r²SCAN predicts that CuAu-ordered copper indium sulfide (P-4m2, #115) has a volume of 21.2 Å³/atom. In the lab, CuInS2 (I-42d) shows a volume of 21.04 Å³/atom (diffraction).
HSE predicts that MgInAlSe4 (I-4) (+1.5% biaxial strain in the (110) plane) has a computed smallest direct gap of 2.759 eV.
GGA-PBEsol predicts that K2MgGeSe4 (I-42m) (+2.4% biaxial strain in the (110) plane) has a volume of 27.0 Å³/atom.
GGA-PBEsol gives Cs2 Li1 Sb1 (F-43m, #216) an electron effective mass of 0.16 m_e.
MACE-MPA-0 (machine-learned potential) gives Ca1 K1 O2 Rb1 (I4mm, #107) a volume of 26.3 Å³/atom.
PET-MAD-S 1.6 (machine-learned potential) gives As2 Ca1 P2 Pd2 (Immm, #71) a volume of 20.8 Å³/atom.
rSCAN predicts that As1 Ga2 In2 N3 (Cm, #8) has a computed band gap of 0.00 eV.
LDA (VWN) predicts that germanium diiodide (R-3m, #166) has a computed band gap of 1.82 eV. As measured, GeI2 (P-3m1) has a band gap of 2.59 eV (optical measurement).
EV93 gives Cs1 O8 S2 Y1 (P-3m1, #164) (remark: doubtful) a hole mass (harmonic mean over directions) of 4.429 m_e.
r²SCAN predicts that MgCuAl (I4mm) has a resistivity times mean free path, ρλ (in the basal plane) of 9.870 10⁻¹⁶ Ω m² and a resistivity times mean free path, ρλ (along c) of 9.092 10⁻¹⁶ Ω m².
HSE12 gives Ag1 Ti1 (P-6m2, #187) a density of states within about 0.2 eV of the Fermi level of 0.390 states/eV per atom.
r²SCAN predicts that GaB4As5 (Cm) has a lattice constant a of 11.62 Å, a lattice constant b of 3.489 Å, a lattice constant c of 8.611 Å, a density of 5.308 g/cm³, a mean distance to the nearest neighbour of 2.108 Å and a β of the conventional cell of 119.0 °.